| Compound | Symmetry | System | Functional | Remark | Result | expt. |
|---|---|---|---|---|---|---|
| trigonal SiGe3 | No. 156 | ε_biax = -1.5% in the (0001) plane | Tersoff (force field) | - | strain energy 6.104 meV/atom; mean in-plane normal stress in the tension-positive convention -3.035 GPa | - |
| B2 cobalt aluminide | No. 221 | - | LDA | - | V/N 11.0 Å3/atom | - |
| CsPbF3 | R3c | - | PBEsol | - | unit-cell parameter a 6.831 Å; unit-cell parameter c 16.11 Å; theoretical density 6.078 g cm⁻³; ⟨d_NN⟩ 2.486 Å | a = 6.85, c = 16.12 Å (neutron powder diffraction); CsPbF3 (Pm-3m): density 6 g/cm³ |
| monoclinic V2Sn2S7Se | No. 8 | FM ordering | revPBE | - | average DOS within approximately ±0.4 eV of the Fermi level 0.477 states/eV per atom; spin polarisation of the electronic states near the Fermi level 49.51 %; max. atomic spin moment m_s 1.004 μB | - |
| orthorhombic Rh5Ga2As (rhodium gallium arsenide) | No. 55 | ε_biax = +1.5% in the (100) plane | MACE-MPA-0 (machine-learned potential) | - | V/N 14.5 Å3/atom | - |
| rutile stannic oxide | - | under uniaxial strain of -3% in the [001] direction | PBEsol | - | V/N 12.1 Å3/atom | unstrained SnO2 (P42/mnm): volume 11.92 Å³/atom (diffraction) |
| tetragonal PbSn2O3 (lead tin oxide) | No. 129 | under uniaxial strain of -1.5% in the [001] direction | LDA | - | V/N 17.3 Å3/atom | - |
| tetragonal LuVS4 (lutetium vanadium sulfide) | No. 141 | [110] axis strained by -3%, remaining dimensions unchanged | RPBE | - | computed minimum direct energy gap 0.627 eV | - |
| orthorhombic nickel germanide | No. 62 | - | PBE | - | average DOS within approximately ±0.4 eV of the Fermi level 0.314 states/eV per atom | - |
| hexagonal MoSeTe | No. 187 | ε_biax = +1% in the (0001) plane | PBE+D3(BJ) | - | unit-cell parameter a 3.417 Å; unit-cell parameter c 13.15 Å; theoretical density 7.554 g cm⁻³; ⟨d_NN⟩ 2.631 Å; smallest first-neighbour distance of tellurium 2.704 Å; distance from Te to its farthest first-shell neighbor 2.704 Å | - |
| tetragonal intermetallic CoNi2Sn6 | No. 139 | ε_biax = -1.6% in the (001) plane | CHGNet 0.3.0 (machine-learned potential) | - | strain energy 2.101 meV/atom; mean in-plane normal stress in the tension-positive convention -1.017 GPa | - |
| BeZnSnGeP4 | I-4 | +2.25% shear strain between [001] and [110] | PBEsol | - | directionally averaged hole effective mass (harmonic mean) 0.225 m₀; strain energy 1.980 meV/atom; τ 1.441 GPa | - |
| hexagonal scandium oxysulfide (Sc2O2S) | No. 194 | [1-100] axis strained by +1.5%, remaining dimensions unchanged | PBEsol | - | ⟨d_NN⟩ 2.222 Å; smallest first-neighbour distance of scandium 2.101 Å; distance from Sc to its farthest first-shell neighbor 2.145 Å | - |
| monoclinic TiRuV4W2O20 | No. 6 | under uniaxial strain of +1.2% in the [001] direction | LDA | doubtful: the gap is so narrow that the bands may be crossed or inverted | computed band gap E_g 0.04 eV | - |
| rhombohedral AuScSTe | No. 160 | in the unit cell of AuAlSTe | r2SCAN+rVV10 | - | computed band gap E_g 0.00 eV | - |
| In | Im-3m | - | PBE | - | V/N 27.7 Å3/atom | In (I4/mmm): volume 26.14 Å³/atom (diffraction) |
| monoclinic Al8As7Sb | No. 6 | ε_biax = +2% in the (001) plane | PBEsol | - | V/N 24.2 Å3/atom | - |
| ScLuAl2O6 | P21/c | at 6 GPa | r2SCAN | - | computed band gap E_g 3.76 eV | - |
| Zn3HgSe4 | Pm | -1.5% biaxial strain in the (010) plane | MACE-MPA-0+D3(BJ) (machine-learned potential) | - | V/N 24.1 Å3/atom | - |
| tetragonal SnGeO4 | No. 113 | - | PBE | - | electron effective mass 0.17 m₀ | - |
| TaW | Cmmm | - | PW91 | - | average DOS within approximately ±0.2 eV of the Fermi level 0.740 states/eV per atom; average electron speed at the Fermi level 6.474 10⁵ m/s | - |
| cubic intermetallic LuYCo4 | No. 216 | FM ordering | PBEsol | - | net magnetization 0.63 Bohr magnetons per atom | - |
| SnZrO3 | P4mm | - | PBE | doubtful: it includes the strain energy of another functional's geometry | relative total energy (Pm-3m phase taken as zero) -95.21 meV/atom | - |
| Ag2TaNbO6 | Amm2 | - | PBEsol | - | V/N 16.7 Å3/atom | - |